According to LDA, C12H12N2S2 [P-1] has a directionally averaged hole effective mass (harmonic mean) of 1.944 m_e.
According to LDA, cubic Ca6In2O [No. 225] (+2% isotropic strain within the (110) plane) has an electronic density of states near the Fermi level (within about 0.2 eV) of 1.071 states/eV per atom.
According to HSE06, tetragonal EuFCl [No. 129] (+1% uniaxial strain parallel to [001]) has a total magnetic moment per atom of 2.33 μB per atom.
At the MACE-MPA-0 (machine-learned potential) level, rhombohedral Fe3AlN4 [No. 160] (+2.4% biaxial strain in (0001), no Poisson relaxation) shows an E_strained − E_unstrained of 11.54 meV per atom and an avg. in-plane stress (+ = tension) of 7.121 GPa.
According to HSE06, monoclinic Au3Cd2AsO6 [No. 12] has a calculated smallest valence-to-conduction band gap at the same k-point of 0.924 eV.
At the r2SCAN level, MgSc4Co5 [P4/mmm] (on the lattice of MgV4Co5) shows a reflectance (589 nm) of 50.62 %, a n at 589 nm of 2.197, an imaginary part of the refractive index at 589 nm of 2.753, a n at 193 nm of 1.502 and an imaginary part of the refractive index at 193 nm of 2.773.
According to PBEsol, tetragonal RhCo6Pt [No. 123] (-1.5% isotropic strain within the (100) plane) has a total magnetic moment per atom of 1.40 μB per atom.
At the HSE06 level, triclinic BeNa2SiTeSe3 [No. 1] shows a calculated smallest valence-to-conduction band gap at the same k-point of 3.449 eV.
At the r2SCAN level, rhombohedral Ca3Cu7MgZn [No. 160] shows an average volume per atom of 16.8 Å³ per atom.
At the r2SCAN level, trigonal ZnBeSeTe [No. 156] shows a conduction-band effective mass of 0.19 m_e.
According to r2SCAN, tetragonal Ti5WRu4 [No. 123] has an electronic density of states near the Fermi level (within about 0.2 eV) of 0.411 states/eV per atom.
According to HSE06, V5S8 [C2/m] (+1.5% biaxial strain in the (100) plane, other dimensions held) has a calculated energy band gap of 0.80 eV.
According to LDA, stannite Cu2ZnSnSe4 (remark: doubtful: it includes the strain energy of another functional's geometry) has a formation energy per atom of -0.35 eV atom⁻¹. Experiment gives Cu2ZnSnSe4 (I-4) a formation enthalpy of -392 kJ/mol, or -0.5079 eV/atom (calorimetry of direct synthesis from the elements).
According to HSEsol, cubic LiLuNiGe [No. 216] has a calculated energy band gap of 0.80 eV.
According to PBEsol, HfZr [P-6m2] (+3% biaxial strain in the (0001) plane, other dimensions held) has a lowest ω_opt(Γ) (< 0 if imaginary) of 84.94 1/cm.
At the r2SCAN level, tetragonal SmAg2Ge2 [No. 139] shows an average volume per atom of 20.6 Å³ per atom.
According to r2SCAN, orthorhombic Cu2ZnGeSe4 [No. 31] (-0.8% isotropic strain within the (100) plane) has a lattice constant a of 7.900 Å, a length of lattice vector b of 6.779 Å, a c lattice constant of 6.451 Å, a D_calc of 5.585 g cm⁻³, a nearest-neighbor distance averaged over all atoms of 2.390 Å and a min. Cu–1NN distance of 2.383 Å. Measurements on unstrained Cu2ZnGeSe4 (stannite, I-42m) find a density of 5.48 g/cm³ (pycnometry).
At the MS2 level, cubic KBaHgSb [No. 215] (remark: doubtful: it includes the strain energy of another functional's geometry) shows a formation energy per atom of -0.64 eV atom⁻¹.
At the WC level, cubic YGaO3 [No. 221] (in the unit cell of LaGaO3) shows a calculated energy band gap of 2.64 eV.
According to OFR2, tetragonal Y2Pd3ZnSi4 [No. 115] (+2% isotropic strain within the (001) plane) has an average volume per atom of 17.1 Å³ per atom.
According to HSE06, In2Ga3P5 [Imm2] has a calculated energy band gap of 1.92 eV. When Ga0.6In0.4P (alloy, F-43m) is measured, the band gap is 1.85 eV (approximate; 30-35 nm film made by In ion implantation of GaP(111) and annealing).
According to r2SCAN, monoclinic AgCu2Al [No. 6] (+1.2% uniaxial strain parallel to [010]) has a distance from Cu to its farthest first-shell neighbor of 2.813 Å and an average transverse strain of -0.531 %.
At the r2SCAN+D3(BJ) level, C18H4Cl4As4S4 [P-1] (+3% uniaxial strain along [001], other dimensions held) shows a nearest-neighbor distance averaged over all atoms of 1.458 Å, a min. C–1NN distance of 1.082 Å and a distance from C to its farthest first-shell neighbor of 1.397 Å.
At the HSE06 level, hexagonal MnNi5 [No. 189] shows a total magnetic moment per atom of 1.33 μB per atom.